Computed values

| Compound | Symmetry | Case | measured | Method | Calculated band gap [eV] |
|---|---|---|---|---|---|
| Ga3B4P7 | #119 | under 1.5 GPa pressure | - | DD-r²SCANH | 1.10 |
| RuZrS | #216 | - | - | AM05 | 0.00 |
| PdScSi | #62 | - | band gap 0 eV (a metal, no gap) | DFT-PBEsol | 0.00 |
| tetragonal NbLaO4 | - | +1.5% strain applied along the [001] axis | unstrained NbLaO4 (monoclinic fergusonite, C2/c): band gap 4.35 eV (powder, UV-vis diffuse reflectance) | SOGGA | 4.16 |
| Li2ClBr | #122 | - | - | r²SCANh | 6.64 |
| CdAl4P4Te | R3m | +1% uniaxial strain along [11-20] | - | HISS | 1.02 |
| Ga2In2N3Sb | #38 | - | - | MN15-L | 0.00 |
| ZnS | #186 | +2% biaxial strain parallel to (0001) | unstrained ZnS (phase not stated): band gap 3.6 eV (300 K) | PBEsol0 | 3.67 |
| Mg2Hf2AsP3 | Pm | at 3 GPa | - | hybrid DFT (HSE06) | 0.00 |
| HfZrTi2N4 | Cmmm | - | - | HISS | 0.00 |
| SnCdPAs | #160 | - | - | DFT-PBEsol | 0.00 |
| Nb5HfC3N3 | #156 | - | - | PBEsol+DMFT | 0.00 |